Calculated properties

When alpha-Ga2O3 (R-3c) (+6.75% shear strain between [11-20] and [1-100]) is calculated with mTASK, the onset of strong absorption (10 per μm) is 5.737 eV, the reflectance at 589 nm is 8.632 %, the refractive index at 589 nm is 1.832, the extinction coefficient at 589 nm is 0.000, the refractive index at 193 nm is 2.052 and the extinction coefficient at 193 nm is 0.218. Experimentally, Ga2O3 (R-3c) has a refractive index of 2.01 (film, 269 nm, at 633 nm, spectroscopic ellipsometry). When Ag2HfTeO6 (R3, no. 146) is calculated with DFT (r2SCAN), the onset of strong absorption (10 per μm) is 3.169 eV, the reflectance at 589 nm is 14.51 %, the refractive index at 589 nm is 2.225, the extinction coefficient at 589 nm is 0.099, the refractive index at 193 nm is 2.122 and the extinction coefficient at 193 nm is 0.760. When WAlO4 (C2/m, no. 12) is calculated with LC-ωPBE, the onset of strong absorption (10 per μm) is 9.397 eV, the reflectance at 589 nm is 9.832 %, the refractive index at 589 nm is 1.914, the extinction coefficient at 589 nm is 0.000, the refractive index at 193 nm is 2.098 and the extinction coefficient at 193 nm is 0.000. When La2Ti2O5Se2 (I4/mmm) is calculated with B3PW91, the onset of strong absorption (10 per μm) is 3.413 eV, the reflectance at 589 nm is 19.91 %, the refractive index at 589 nm is 2.611, the extinction coefficient at 589 nm is 0.011, the refractive index at 193 nm is 2.192 and the extinction coefficient at 193 nm is 1.825. We ran mBJ on CaSnO3 (P4/mbm, no. 127) (at the lattice parameters of CaZrO3) and found that its onset of strong absorption (10 per μm) is 4.903 eV, its reflectance at 589 nm is 8.757 %, its refractive index at 589 nm is 1.841, its extinction coefficient at 589 nm is 0.000, its refractive index at 193 nm is 2.184 and its extinction coefficient at 193 nm is 0.321. We ran DFT (PBEsol) on BeCd3Se2Te2 (Pmm2, no. 25) and found that its onset of strong absorption (10 per μm) is 2.159 eV, its reflectance at 589 nm is 28.99 %, its refractive index at 589 nm is 3.271, its extinction coefficient at 589 nm is 0.427, its refractive index at 193 nm is 1.627 and its extinction coefficient at 193 nm is 2.176. We ran hybrid DFT (HSE06) on Rb2SnCl4I2 (I4/mmm) and found that its onset of strong absorption (10 per μm) is 3.692 eV, its reflectance at 589 nm is 9.397 %, its refractive index at 589 nm is 1.884, its extinction coefficient at 589 nm is 0.000, its refractive index at 193 nm is 2.477 and its extinction coefficient at 193 nm is 0.697. We ran hybrid DFT (HSE06) on Tl2ZnF4 (I4/mmm, no. 139) (under biaxial strain of +2% in the (001) plane) and found that its onset of strong absorption (10 per μm) is 5.266 eV, its reflectance at 589 nm is 7.576 %, its refractive index at 589 nm is 1.760, its extinction coefficient at 589 nm is 0.000, its refractive index at 193 nm is 1.896 and its extinction coefficient at 193 nm is 1.081. We ran hybrid DFT (HSE06) on CsKTeF6 (P312, no. 149) ([0001]–[11-20] shear strain: +2.4%) and found that its onset of strong absorption (10 per μm) is 5.546 eV, its reflectance at 589 nm is 3.569 %, its refractive index at 589 nm is 1.466, its extinction coefficient at 589 nm is 0.000, its refractive index at 193 nm is 1.015 and its extinction coefficient at 193 nm is 1.247. When AgCuHgSiSe4 (I-4, no. 82) is calculated with r2SCAN+rVV10, the onset of strong absorption (10 per μm) is 1.498 eV, the reflectance at 589 nm is 27.51 %, the refractive index at 589 nm is 2.896, the extinction coefficient at 589 nm is 0.895, the refractive index at 193 nm is 2.071 and the extinction coefficient at 193 nm is 1.632. We ran AM05 on BiF3 (P63/mmc) and found that its onset of strong absorption (10 per μm) is 5.239 eV, its reflectance at 589 nm is 12.22 %, its refractive index at 589 nm is 2.075, its extinction coefficient at 589 nm is 0.000, its refractive index at 193 nm is 2.517 and its extinction coefficient at 193 nm is 1.469. In the lab, BiF3 (cubic, Fm-3m) shows a refractive index of 1.74 (at 589 nm). When Sc2AlNbO7 (C2/m, no. 12) (C2/m ordering, 100% unlike pairs) is calculated with hybrid DFT (HSE06), the onset of strong absorption (10 per μm) is 5.899 eV, the reflectance at 589 nm is 9.920 %, the refractive index at 589 nm is 1.919, the extinction coefficient at 589 nm is 0.000, the refractive index at 193 nm is 2.554 and the extinction coefficient at 193 nm is 0.484. We ran rev-vdW-DF2 on PbSnO3 (R-3c, no. 167) and found that its onset of strong absorption (10 per μm) is 3.077 eV, its reflectance at 589 nm is 22.67 %, its refractive index at 589 nm is 2.818, its extinction coefficient at 589 nm is 0.006, its refractive index at 193 nm is 1.959 and its extinction coefficient at 193 nm is 1.856. When CaGe3Te4 (Pm) is calculated with evGW0@r2SCAN, the onset of strong absorption (10 per μm) is 1.139 eV, the reflectance at 589 nm is 51.49 %, the refractive index at 589 nm is 4.251, the extinction coefficient at 589 nm is 2.736, the refractive index at 193 nm is 1.084 and the extinction coefficient at 193 nm is 1.997. When MgAg2F8 (I422, no. 97) is calculated with DFT (PBEsol), the onset of strong absorption (10 per μm) is 2.137 eV, the refractive index at 589 nm is 2.150, the refractive index at 193 nm is 1.100 and the extinction coefficient at 193 nm is 0.039. We ran r2SCAN+rVV10 on β-AgBiSe2 (6 GPa) and found that its onset of strong absorption (10 per μm) is 1.596 eV, its reflectance at 589 nm is 60.66 %, its refractive index at 589 nm is 6.893, its extinction coefficient at 589 nm is 2.792, its refractive index at 193 nm is 1.073 and its extinction coefficient at 193 nm is 1.617.